{"formula": "W6Cu7", "sg": "R-3m", "case": "+2% uniaxial strain along [1-100]", "xc": "hybrid DFT (HSE06)", "computed bandgap [eV]": 0.00}
{"formula": "Hg₃MgSe₄", "sg": "Pc", "xc": "DFT (r2SCAN)", "relative energy vs. I4̄2m ordering [meV per atom]": -0.993}
{"formula": "Hg₂PbSe₂Te", "sg": "Immm", "xc": "PBEsol+D3(BJ)", "mean density of states in a window of roughly ±0.2 eV centred on EF [states/eV per atom]": 0.344}
{"formula": "KBrCl₆", "sg": "C2/m", "xc": "DFT (LDA)", "remark": "doubtful: it includes the strain energy of another functional's geometry", "enthalpy of formation [eV/atom]": -0.75}
{"formula": "W₄Se₅Te₃", "sg": "Cm", "case": "+1.2% uniaxial strain along [010]", "xc": "rev-vdW-DF2", "hole conductivity effective mass (directional harmonic mean) [m0]": 1.056, "E(ε) − E(0) [meV per atom]": 1.493, "uniaxial stress (+ tensile, − compressive) [GPa]": 1.793}
{"formula": "CS2", "sg": "R-3c", "xc": "HSE06+D3(BJ)", "computed Eg (direct) [eV]": 3.913}
{"formula": "ScGa₂B₃N₆", "sg": "P6̄2m", "case": "on the lattice of Ga2AlB3N6", "xc": "SCAN", "remark": "doubtful", "electron effective mass [m0]": 1.35}
{"formula": "ZnCN2", "sg": "R-3m", "xc": "PET-OMAD-S (machine-learned potential)", "bulk modulus [GPa]": 118}
{"formula": "MnAu4Cd3", "sg": "I4/mmm", "xc": "MACE-MPA-0 (machine-learned potential)", "lowest optical phonon frequency at Γ (imaginary shown as negative) [cm⁻¹]": 28.82}
{"formula": "ZrCdN₂", "sg": "P3m1", "xc": "DFT (r2SCAN)", "volume [Å³ per atom]": 13.9}
{"formula": "Ga₄InP₂N₂Sb", "sg": "Cm", "xc": "mBEEF", "computed bandgap [eV]": 0.00}
{"formula": "Sn₂AgCa", "sg": "P4/nmm", "xc": "PET-MAD-S 1.6 (machine-learned potential)", "second-order elastic constant C44 [GPa]": 5.13, "Hill-averaged Poisson ratio": 0.381, "longitudinal sound velocity vl (polycrystalline) [km/s]": 3.023, "speed of sound (shear waves, polycrystal) [km/s]": 1.324, "Debye temperature derived from elastic moduli [K]": 152.4}
{"formula": "HfNiSi3", "sg": "Cmmm", "xc": "DFT (PBEsol)", "mean density of states in a window of roughly ±0.2 eV centred on EF [states/eV per atom]": 0.190, "polycrystalline shear modulus in the Voigt-Reuss-Hill approximation [GPa]": 95.07, "Hill-averaged Young's modulus [GPa]": 238.6, "Hill-averaged Poisson ratio": 0.255, "longitudinal sound velocity vl (polycrystalline) [km/s]": 6.276, "speed of sound (shear waves, polycrystal) [km/s]": 3.600}
{"formula": "Bi₂Ca₄O", "sg": "I4/mmm", "case": "+1.5% biaxial strain in the (100) plane", "xc": "SOGGA11-X", "computed Eg (direct) [eV]": 3.150}
{"formula": "Bi₂STe₂", "sg": "Cm", "xc": "rev-vdW-DF2", "volume [Å³ per atom]": 31.1, "lab value": "Bi2STe2 (R-3m): volume = 32.48 Å³/atom (diffraction)"}
{"formula": "Hf₂ZrN", "sg": "P4/nmm", "xc": "DFT (PBEsol)", "lowest optical phonon frequency at Γ (imaginary shown as negative) [cm⁻¹]": 62.26}
{"formula": "NbMo6", "sg": "R-3m", "case": "+2.4% biaxial strain in the (0001) plane", "xc": "HLE17", "mean density of states in a window of roughly ±0.2 eV centred on EF [states/eV per atom]": 0.617}
{"formula": "W3Co4Ag", "sg": "P3m1", "xc": "DFT (r2SCAN)", "remark": "doubtful: it includes the strain energy of another functional's geometry", "enthalpy of formation [eV/atom]": 0.43}
{"formula": "Mo₂O₂ICl₇", "sg": "P1", "case": "-0.75% biaxial strain in the (100) plane", "xc": "rev-vdW-DF2", "volume [Å³ per atom]": 23.8}
{"formula": "In₂CaO₄", "sg": "Fd3̄m", "xc": "DFT (LDA)", "electron effective mass [m0]": 0.31}
{"formula": "SrLiAs", "sg": "P63/mmc", "xc": "vdW-DF-C09", "Debye temperature derived from elastic moduli [K]": 351.6}
{"formula": "Sr3GeS", "sg": "Pm-3m", "xc": "BEEF-vdW", "enthalpy of formation [eV/atom]": -0.94}
{"formula": "SnPt2S4Se2", "sg": "P3m1", "case": "-0.75% biaxial strain in the (0001) plane", "xc": "r²SCAN+D3(BJ)", "volume [Å³ per atom]": 20.8}
{"formula": "Sn3S", "sg": "Pmm2", "case": "+3% biaxial strain in the (001) plane", "xc": "SCAN", "computed bandgap [eV]": 0.00}
{"formula": "Al₂BN₂As", "sg": "P3m1", "xc": "r²SCAN-L", "mean density of states in a window of roughly ±0.4 eV centred on EF [states/eV per atom]": 0.100}
{"formula": "kesterite Cu2ZnSiS4", "sg": "I-4", "case": "on the lattice of Cu2ZnGeS4", "xc": "hybrid DFT (HSE06)", "Debye temperature derived from elastic moduli [K]": 380.0}
{"formula": "C15 W₂Hf", "sg": "Fd3̄m", "case": "on the lattice of TaW2", "xc": "DFT (r2SCAN)", "Hill-averaged Poisson ratio": 0.322, "longitudinal sound velocity vl (polycrystalline) [km/s]": 4.984, "speed of sound (shear waves, polycrystal) [km/s]": 2.555, "Debye temperature derived from elastic moduli [K]": 329.2}
{"formula": "Fe₂Mg₂Ge₂N", "sg": "C2/m", "case": "+1% biaxial strain in the (010) plane", "xc": "DFT (r2SCAN)", "volume [Å³ per atom]": 14.2}
{"formula": "NiPt₆Fe₅", "sg": "Cmmm", "xc": "DFT (r2SCAN)", "magnetic moment per atom [μ_B/atom]": 1.63}
{"formula": "TiRuAl5", "sg": "P4/mmm", "case": "-2% biaxial strain in the (001) plane", "xc": "DFT (r2SCAN)", "volume [Å³ per atom]": 15.6}
{"formula": "Mg₂BeTe₃", "sg": "Cmc2₁", "xc": "DFT (PBEsol)", "bulk modulus [GPa]": 43}
{"formula": "Tl₅Br₄I", "sg": "C2/m", "case": "-1.5% biaxial strain in the (001) plane", "xc": "DFT (r2SCAN)", "volume [Å³ per atom]": 38.0}